First-principles data

tetragonal Ba2Mg2TiP4 [P4_2/mcm] by r²SCAN+rVV10 -> bulk modulus 45 GPa
MgAl2S4 [Imma] by r2SCAN -> volume 18.6 Å^3/atom; vs experimental value: MgAl2S4 (Pnma): volume = 19.10 Å³/atom (diffraction)
HfSn2O6 [Pnnm], (310) surface by r2SCAN -> IP 7.68 eV
Ca3Al6N8 [Pbam] by Meep, on r²SCAN with the gap of HSE06 -> wire-grid polarizer extinction ratio at 193 nm 31.6 dB, TM transmittance of the wire-grid polarizer at 193 nm 23 %
Ac4AsS3 [I4/mmm] by r2SCAN -> spectral width of the transparent region above the lowest plasmon frequency 0.18 eV, width of the photon-energy range with indefinite permittivity 0.00 eV, CIELAB chroma C*_ab 43, L* 42, CIELAB a* 43, CIELAB yellow-blue coordinate b* 3
monoclinic RuAs4 [P2_1/c] by r²SCAN+rVV10 -> volume 18.7 Å^3/atom
RbTlIn2Se4 [I422], temperature: 600, bands: hse06, carriers: electrons, doping: 19 by derived from AMSET without the carriers' screening of phonons (r²SCAN's bands fitted to HSE06's, with spin-orbit coupling), and from the phonons' Boltzmann equation (r²SCAN+rVV10) -> n-type zT_max at 600 K with κ_lat extrapolated from 300 K 0.82
LiZn2AlS4 [I-4], (102) surface by r2SCAN -> γ_surf 0.63 J m⁻²